Lattice constant a, by material and method

Fe4N (Pm-3m)
- calculated, PBEsol: 3.7 Å
- calculated, LDA: 3.645 Å
- measured: 3.8 Å (γ' (cubic))

half-Heusler TiCoSn
- calculated, optB88-vdW: 5.936 Å
- calculated, HSE06: 6.002 Å
- calculated, r2SCAN+D4: 5.916 Å
- calculated, r²SCAN: 5.933 Å
- calculated, PBEsol: 5.872 Å
- calculated, vdW-DF3-opt2: 5.903 Å
- calculated, PBE: 5.953 Å
- calculated, LDA: 5.813 Å
- measured: 5.997 Å (diffraction)

L12 Pt3Ag (Pm-3m)
- calculated, PBEsol: 3.939 Å
- calculated, PBE: 3.997 Å
- calculated, r²SCAN: 3.971 Å
- measured: 3.88 Å (γ, L1_2 (AuCu3 type), composition approximate)
- measured: 3.89 Å (L1_2)

cubic PbF2
- calculated, r²SCAN: 5.919 Å
- calculated, PBE: 5.994 Å
- calculated, B3LYP: 6.003 Å
- calculated, r2SCAN-L: 5.939 Å
- calculated, LDA: 5.812 Å
- calculated, optB88-vdW: 5.956 Å
- calculated, PBEsol: 5.893 Å
- calculated, r2SCAN+D3: 5.904 Å
- measured: 5.94 Å
- measured: 5.946 Å (β, fluorite, 298 K)

NaSrAs (P-62m)
- calculated, PBEsol: 7.774 Å
- measured: 7.829 Å (diffraction)

Mg3Ni20P6 (Fm-3m)
- calculated, PBE: 11.09 Å
- measured: 11.113 Å (C6Cr23 type)

TiBr4 (Pa-3)
- calculated, r²SCAN: 11.48 Å
- calculated, MS2: 11.71 Å
- calculated, optB88-vdW: 11.12 Å
- calculated, LDA: 10.71 Å
- calculated, PBEsol: 11.39 Å
- calculated, HSE06: 12.32 Å
- calculated, r2SCAN-L: 11.37 Å
- calculated, PBE: 12.49 Å
- measured: 11.25 Å (cubic, SnI4 type)
- measured: 11.3 Å (cubic, X-ray diffraction)

8H-SiC (P63mc)
- calculated, r²SCAN: 3.079 Å
- calculated, PBE: 3.095 Å
- calculated, PBEsol: 3.079 Å
- calculated, HSE06: 3.072 Å
- measured: 3.079 Å (8H, 300 K)
- measured: 3.078 Å (8H)

ZnS (R3m)
- calculated, LDA: 3.734 Å
- measured: 3.82 Å (9R, hexagonal axes)

USbTe (P4/nmm)
- calculated, PBEsol: 4.247 Å
- measured: 4.319 Å (diffraction)

YAu2 (I4/mmm)
- calculated, vdW-DF2: 3.885 Å
- calculated, MS2: 3.69 Å
- calculated, LDA: 3.647 Å
- calculated, r2SCAN+D4: 3.711 Å
- calculated, HSE06: 3.725 Å
- calculated, r²SCAN: 3.727 Å
- calculated, PBE0: 3.722 Å
- calculated, PBEsol: 3.681 Å
- measured: 3.691 Å (MoSi2 type)

Hf2InC MAX phase (P63/mmc)
- calculated, r²SCAN: 3.31 Å
- calculated, PBEsol: 3.289 Å
- calculated, r2SCAN0: 3.311 Å
- calculated, PBE0: 3.316 Å
- calculated, rev-vdW-DF2: 3.31 Å
- calculated, optB88-vdW: 3.324 Å
- calculated, PBE: 3.327 Å
- calculated, r2SCAN+rVV10: 3.304 Å
- measured: 3.308 Å (powder, X-ray diffraction)
- measured: 3.309 Å (powder)
- measured: 3.31 Å (powder, X-ray diffraction)
- measured: 3.3 Å (MAX phase)

K2HfCl6 (Fm-3m)
- calculated, PBE: 10.22 Å
- measured: 10.036 Å (K2PtCl6 type)

MoIr3 (P63/mmc)
- calculated, PBEsol: 5.481 Å
- calculated, r²SCAN: 5.503 Å
- calculated, PBE: 5.537 Å
- measured: 5.487 Å (MgCd3 type)

Ba2UMnO6 (Fm-3m)
- calculated, PBEsol: 8.357 Å
- measured: 8.52 Å ((NH4)3FeF6 type)
- measured: 8.469 Å ((NH4)3FeF6 type)

TaFe2 (P63/mmc)
- calculated, revPBE+D3: 4.71 Å
- calculated, PBEsol: 4.699 Å
- calculated, HSE06: 4.943 Å
- calculated, PBE: 4.785 Å
- calculated, LDA: 4.66 Å
- calculated, HSE06+D3: 4.881 Å
- calculated, r2SCAN+rVV10: 4.846 Å
- calculated, PBE0: 4.941 Å
- measured: 4.816 Å (C14)